Computed values

With HSE, we obtain for V₂TlCl₈ (C2/m, no. 12) a theoretical energy band gap of 0.0 eV.
With DD-RSH-CAM, we obtain for Na2C2O4 (P21/c) a theoretical energy band gap of 8.4 eV.
Calculations on SnZnCu₂Te₂Se₂ (C2, no. 5) with HSE yield a theoretical energy band gap of 0.6 eV.
With HSE, we obtain for Zn₂CaP₂ (P3̄m1, no. 164) a theoretical energy band gap of 1.6 eV.
Calculations on GaSiO3 (P-31m) with HSE yield a theoretical energy band gap of 5.5 eV.
Calculations on Nb₃LaSr₃O₁₂ (R3, no. 146) with DD-r²SCANH with spin-orbit coupling yield a theoretical energy band gap of 5.5 eV.
With r²SCAN, we obtain for Mn₄Sb₂O₉ (P3̄c1, no. 165) a theoretical energy band gap of 0.8 eV.
Calculations on ordered ZnSe₀.₅S₀.₅ (I4̄2d, no. 122) with HSE yield a theoretical energy band gap of 2.8 eV.
As measured, Ga2O3 (C2/m) has a band gap of 4.85 eV (beta, monoclinic). Calculations on beta-Ga₂O₃ with DD-RSH-CAM with spin-orbit coupling yield a theoretical energy band gap of 5.7 eV.
Calculations on beta-GaNaO₂ with DD-RSH-CAM with spin-orbit coupling yield a theoretical energy band gap of 7.0 eV.
Experimentally, TiSr2O4 (I4/mmm) has an optical gap of 3.46 eV (from a Tauc plot for an indirect gap, at an unstated temperature, by diffuse reflectance, on a powder). Calculations on Ruddlesden-Popper TiSr₂O₄ (I4/mmm, no. 139) with HSE yield a theoretical energy band gap of 3.6 eV.
In the lab, Cu3SbS3 (phase not stated) shows a band gap of 1.83 eV (approximate value). Calculations on Cu₃SbS₃ (P2₁2₁2₁, no. 19) with HSE yield a theoretical energy band gap of 1.9 eV.